First-principles data

In experiments on ZnPt3 (Pm-3m), the volume is 14.75 Å³/atom (diffraction). When L12 ZnPt3 (space group Pm-3m) is calculated with MACE-MPA-0 (machine-learned potential), the volume is 15.1 Å³/atom. When a sheet of Sn2Cd2P2IBr is calculated with LDA (remark: doubtful), the ionization energy is 5.54 eV.